According to r2SCAN meta-GGA, NbN (Fm-3m) has a V/N of 11 Å³/atom. Experimentally, it has a volume of 10.47 Å³/atom (diffraction).